DFT results

In experiments on CsBrF6 (R-3), the volume is 17.48 Å³/atom (diffraction).
Q: What does HSE06 give for CsBrF₆ (cesium hexafluorobromate) (R3̄)?
A: The atomic volume is 19.2 Å^3/atom.

Q: What does SevenNet-l3i5 (machine-learned potential) give for AgSnBi (R-3m)?
A: The atomic volume is 30.3 Å^3/atom.

Q: What does PET-OMat-S (machine-learned potential) give for Cu3Au-type PtNi₃?
A: The atomic volume is 12.1 Å^3/atom.

Q: What does PBEsol give for ordered Hf₀.₆Zr₀.₄C (I4/mmm)?
A: The atomic volume is 12.4 Å^3/atom.

Q: What does PBEsol give for YCo₃NiSn₆ (Cm)?
A: The atomic volume is 18.5 Å^3/atom.

Q: What does SevenNet-0 (machine-learned potential) give for Hf₂Au₈Zn (Immm)?
A: The atomic volume is 18.6 Å^3/atom.

When Sr2Nb2O7 (Cmc21) is measured, the volume is 13.58 Å³/atom (diffraction).
Task: estimate the SevenNet-0 (machine-learned potential) result for Sr₂Nb₂O₇ (strontium pyroniobate) (C2/m).
Answer: atomic volume 18.5 Å^3/atom

Task: estimate the PBEsol result for Ga7BIn4P8As4 (Fmm2).
Answer: atomic volume 21.7 Å^3/atom

Experiment gives SrO (Fm-3m) a volume of 17.01 Å³/atom (diffraction).
Q: What does r²SCAN+D4 give for SrO (strontium oxide) (P4₂/mnm)?
A: The atomic volume is 22.5 Å^3/atom.

Q: What does PBEsol give for Ba₄GeBr₄ (P1̄)?
A: The atomic volume is 42.1 Å^3/atom.

Task: estimate the r2SCAN result for Al₂BP₂As (I4̄m2).
Answer: atomic volume 18.1 Å^3/atom

Task: estimate the HSE06+D3 result for In3GaAl2Te6 (Cm).
Answer: atomic volume 33.8 Å^3/atom

Q: What does PET-OMat-S (machine-learned potential) give for V₆RhNi (Pm3̄)?
A: The atomic volume is 13.2 Å^3/atom.

Q: What does r2SCAN give for Zn₄SnSi₃P₈ (C2)?
A: The atomic volume is 19.8 Å^3/atom.

Q: What does PET-OMat-S (machine-learned potential) give for TiVIn (I4mm)?
A: The atomic volume is 17.6 Å^3/atom.

Q: What does r²SCAN+D3(BJ) give for Sb₂Te₃Se₂ (Cm)?
A: The atomic volume is 35.6 Å^3/atom.

In the lab, YbAgGe (P-62m) shows a volume of 19.81 Å³/atom (diffraction).
Q: What does LDA give for YbAgGe (P6̄2m)?
A: The atomic volume is 19.0 Å^3/atom.

Task: estimate the r2SCAN result for Ti2Mo2CN (Imm2).
Answer: atomic volume 12.6 Å^3/atom

Task: estimate the r2SCAN result for ZrS₂ (zirconium disulfide) (Fd3̄m).
Answer: atomic volume 23.9 Å^3/atom

Q: What does r2SCAN give for Cs₂ZrCl₄Br₂ (C2/m)?
A: The atomic volume is 33.2 Å^3/atom.

Task: estimate the PET-OMat-S (machine-learned potential) result for TaFe (Pm-3m).
Answer: atomic volume 14.4 Å^3/atom

Q: What does PET-OMAD-S (machine-learned potential) give for Nb₂Mo₃ (P4/mmm)?
A: The atomic volume is 16.1 Å^3/atom.

Q: What does r2SCAN give for Cd₃Zn₂Se₃TeS (Cm)?
A: The atomic volume is 26.6 Å^3/atom.

Q: What does r2SCAN give for Ca₃Y₃AsP₂S₃ (Cm)?
A: The atomic volume is 23.6 Å^3/atom.